| Formula | Symmetry | Case | Functional | Remark | Result | measured |
|---|---|---|---|---|---|---|
| Ca3Pd4Ge4 | Immm | - | DFT-r2SCAN | - | modulus of elasticity in shear 44 GPa; E-modulus 114 GPa | - |
| Gd2Al3Si4 (gadolinium aluminum silicide) | #64 | - | DFT-r2SCAN | - | ΔE_f -0.38 eV atom⁻¹ | - |
| MgInAlO4 (magnesium indium aluminum oxide) | #63 | - | DFT-r2SCAN | - | modulus of elasticity in shear 68 GPa; E-modulus 180 GPa | - |
| BaSm2FeS5 (barium samarium iron sulfide) | #140 | (112) facet | DFT-r2SCAN | on (112), C next to Fe, O to Fe and Sm | r2SCAN final-state (FS) energy of CO2 split into neighbouring adsorbates 0.87 eV | - |
| post-perovskite GeMgO3 | - | - | DFT-HSE06 | - | calculated direct gap E_g^dir 4.72 eV; calculated band gap with SOC 4.70 eV | GeMgO3 (Pbca): optical gap = 5.68 eV (polycrystal, 295 K, diffuse reflectance) |
| A-type Gd2O3 | - | - | DFT-HSE06 | - | calculated band gap 5.58 eV | Gd2O3 (Ia-3): band gap = 5.3 eV (approximate) |
| Ti2MoZn intermetallic | #225 | - | DFT-r2SCAN | - | net magnetic moment μ 0.00 μ_B/atom | - |
| Sc3SiN | P4/mbm | - | DFT-r2SCAN | - | net magnetic moment μ 0.15 μ_B/atom | - |
| BaGaN (barium gallium nitride) | #12 | - | DFT-r2SCAN | - | maximum local magnetic moment 0.17 Bohr magnetons; spontaneous magnetization 0.00 T; magnitude of the spin polarisation of the Fermi-level density of states 0.00 %; magnetic energy difference ΔE = E_other − E_FM (lowest-energy other order) -23 meV per magnetic atom | - |
| Au3In20TiSe32 (gold indium titanium selenide) | #42 | - | r2SCAN+rVV10 | - | calculated band gap 0.00 eV | - |
| CaSc2S4 (calcium scandium sulfide) | #62 | - | r2SCAN+rVV10 | - | net magnetic moment μ 0.00 μ_B/atom | - |
| MgTi intermetallic | #67 | - | DFT-r2SCAN | - | ΔE_f 0.03 eV atom⁻¹ | - |
| MgZnSn intermetallic | #216 | (100) facet | DFT-r2SCAN | - | work function 3.94 eV | - |
| FLaO3Si | #190 | - | DFT-r2SCAN | - | modulus of elasticity in shear 47 GPa; E-modulus 124 GPa | - |
| BaBeO4Si | #173 | (10-10) facet | DFT-r2SCAN | - | γ_surf 0.97 J m⁻² | - |
| Ta3Zn2N (tantalum zinc nitride) | #213 | - | DFT-r2SCAN | - | modulus of elasticity in shear 134 GPa; E-modulus 335 GPa | - |
| Bi2GeS4 | #166 | Al_i | the study of a defect (r2SCAN+rVV10, against HSE06's band edges) | - | E_f(defect) at E_F = (E_V + E_C)/2 for the most favorable chemical potentials -0.60 eV; interstitial formation energy at mid-gap (elemental reference) -2.89 eV | - |
| Ti5In2O2 (titanium indium oxide) | #74 | - | DFT-PBEsol | - | modulus of elasticity in shear 46 GPa; E-modulus 122 GPa | - |
| BO4Ta | #141 | (101) facet | DFT-r2SCAN | - | EA (semi-local DFT) 3.31 eV; semilocal IP 7.36 eV | - |
| GaNbO4 (gallium niobium oxide) | #12 | (001) facet | the study of adsorption in HSE06 (starting from r2SCAN's structures) | - | energy of adsorption of OH from the Heyd–Scuseria–Ernzerhof (HSE06) functional 2.08 eV | - |
| Sc2NbAlB8 (scandium niobium aluminum boride) | #191 | (0001) facet | RPBE | - | RPBE adsorption energy of CO -1.10 eV | - |
| ordered Sr0.2Ca0.8O | #12 | (31-2) facet | the study of adsorption in HSE06+D4 (starting from r2SCAN's structures) | - | ΔE_F* (HSE06+D4) 0.911 eV | - |
| Ba2YPaO6 | Fm-3m | (110) surface | DFT-r2SCAN | - | γ_surf 1.00 J m⁻² | - |
| Zr3N2 (zirconium nitride) | #167 | (10-10) facet | r2SCAN+rVV10 | - | γ_surf 2.56 J m⁻² | - |